Computed values

Crystal & Symmetry & System & expt. & Method & Computed E$_{gap}$ [eV] \\
\hline
GeSe2 & P-3m1 & sheet, 2 layers & bulk GeSe2 (amorphous): optical gap = 2.24 eV (298 K, approximate) & rev-vdW-DF2 & 0.0 \\
Pb$_{2}$SnSeTe$_{2}$ (10$\bar{1}$0) surface & P$\bar{3}$m1 & 15.4 Å slab & - & PBEsol & 0.4 \\
α-GeTe & R3m & - & optical gap = 0.5 eV & GLLB-SC & 0.7 \\
PtS$_{2}$ & P$\bar{3}$m1 & free-standing 2D crystal, number of layers: 4 & PtS2 (1T layered, P-3m1): band gap = 1.03 eV (few layers, film, 3.8 nm, 77 K, STS) & rev-vdW-DF2 & 0.7 \\
MoWSe$_{4}$ & Pmmn & free-standing 2D crystal, number of layers: 3 & Mo0.5W0.5Se2 (monolayer, P63/mmc): optical gap = 1.57 eV (monolayer, 300 K, photoluminescence) & HSE06@PBE & 1.5 \\
HfB2 & - & (11-20) film, about 8 Å thick, with Lu for the outermost Hf & - & r2SCAN & 0.0 \\
Ga2SeS & P3m1 & sheet, 1 layer & - & revPBE+D3 & 2.5 \\
BaSrZrTiO6 & F-43m & - & - & PBEsol+U & 2.6 \\